DFT results

Crystal  Symmetry  Case  Functional  Remark  Result
YMnIr intermetallic  No. 74  -  r²SCAN+rVV10  -  modulus of rigidity (G) 60 GPa; Young's modulus (Y) 156 GPa
Sr₃Ge₂O₇  No. 139  -  DD-r²SCANH with spin-orbit coupling  -  calculated energy band gap 4.60 eV
Ag₇Al₃ intermetallic  No. 12  (310) facet  r2SCAN  -  surface energy γ 1.01 J m⁻²
Ag7AuTa4Nb4O24  I4mm  -  HSE06  -  total magnetic moment per atom 0.00 Bohr magnetons per atom
palladium copper silicide Pd₄Cu₃Si  No. 139  (114) facet  r2SCAN  -  workfunction 4.88 eV
Sr4HfO6  R-3c  neutral O vacancy  r2SCAN  -  ΔM_tot per vacancy 0.00 μB
lithium scandium oxide LiScO₂  No. 141  -  DD-r²SCANH  -  calculated energy band gap 6.94 eV
ilmenite-type MgGeO₃  No. 148  -  a hybrid's calculation of manganese's light (HSE06 ΔSCF on r²SCAN+U's structure, scaled to measurement)  -  Mn²⁺ photoluminescence (PL) energy 1.819 eV
chromium uranium selenide CrUSe₄  No. 10  -  r²SCAN+rVV10  the magnetic order is undecided  largest atom-resolved magnetic moment 2.88 μB; μ0M 0.00 T; energy by which FM order is favored over the best competing order -1 meV per magnetic atom
kesterite Cu₂BeSnS₄  -  -  the study of doping limits (r²SCAN, against HSE06's band edges)  -  n-type Fermi-level limit below EC 0.72 eV; p-type doping limit above the VBM 0.13 eV; lesser of the p-type doping limit above EV and the n-type doping limit below EC 0.13 eV
Fe2IrGa  F-43m  -  r²SCAN+rVV10  -  heat of formation -0.26 eV atom⁻¹
MgCu3  P63/mmc  (10-10) surface, slab: large  RPBE  -  ΔE_H (RPBE) -0.258 eV
ZnGaAlSe4  I-4  -  r2SCAN  -  modulus of rigidity (G) 27 GPa; Young's modulus (Y) 68 GPa
manganese vanadium oxide Mn₂V₃O₈  No. 186  (11-20) facet  r2SCAN  -  surface energy γ 1.10 J m⁻²
Ba₂AsS₃I  No. 62  -  r²SCAN+rVV10  -  modulus of rigidity (G) 18 GPa; Young's modulus (Y) 46 GPa
manganese vanadium oxide MnV₂O₅  No. 63  element: O, face: (0 1 0)  r²SCAN+U  -  surface oxygen vacancy formation energy 3.41 eV
Tl₂CN₂(01-1) slab  No. 2  -  band alignment in G0W0 (on r²SCAN's bands)  -  IP (G0W0, most stable surface) 5.26 eV; EA (G0W0, most stable surface) 2.70 eV
MgCdTe2  P-4m2  -  r²SCANh  -  total magnetic moment per atom 0.00 Bohr magnetons per atom
BaTeSe2  Pm  -  r²SCAN+rVV10  -  total magnetic moment per atom 0.00 Bohr magnetons per atom
ordered Hg₀.₂₅Cd₀.₇₅S(100) slab  No. 215  -  RPBE  relaxed again to a volume 9% larger than its try's  ΔE_H (RPBE) 0.77 eV
SrPt₂In₅ intermetallic  No. 71  -  r2SCAN  -  calculated density 9.24 g/cc; E_hull (compound itself excluded from the hull) 25 meV atom⁻¹; cohesive energy (E_coh) 3.77 eV atom⁻¹; DOS at the Fermi level 0.27 per eV per atom
iron oxide Fe₉O₁₀  No. 2  (10-3) facet  r²SCAN+U  -  H₂O adsorption energy at a metal or metalloid cation site -0.69 eV; CO adsorption energy at a metal or metalloid cation site -0.52 eV; CO adsorption energy minus H₂O adsorption energy on a metal/metalloid cation 0.17 eV
cadmium titanium oxide CdTiO₃  No. 33  neutral O vacancy, oxygen-rich environment  r2SCAN  -  formation energy E_f 4.64 eV
Sc₅SbAs₂(011) slab  No. 62  -  r²SCAN+rVV10  -  surface energy γ 1.16 J m⁻²
Sc₃₅NbSb₁₈P₁₈  No. 156  -  r2SCAN  -  calculated energy band gap 0.00 eV
strontium chromium zirconium oxide Sr₂CrZrO₆  No. 87  -  HSE06  -  total magnetic moment per atom 0.00 Bohr magnetons per atom
Zn2InGaO5  R3m  -  r2SCAN  -  bulk modulus K 172 GPa
potassium silver gallium fluoride K₂₄Ag₇GaF₄₈  No. 2  -  r2SCAN  -  heat of formation -2.44 eV atom⁻¹
GeAs₂Se₄  No. 166  -  r²SCAN+D4  -  bulk modulus K 41 GPa
niobium phosphide NbP  No. 109  -  PBEsol  -  modulus of rigidity (G) 118 GPa; Young's modulus (Y) 297 GPa
body-centered cubic W  -  -  r²SCAN with the RPA's correction  -  average E_f of a set of vacancies after RPA correction 4.09 eV
vanadium germanide V₇Ge  No. 200  (100) facet  r2SCAN  -  surface energy γ 2.65 J m⁻²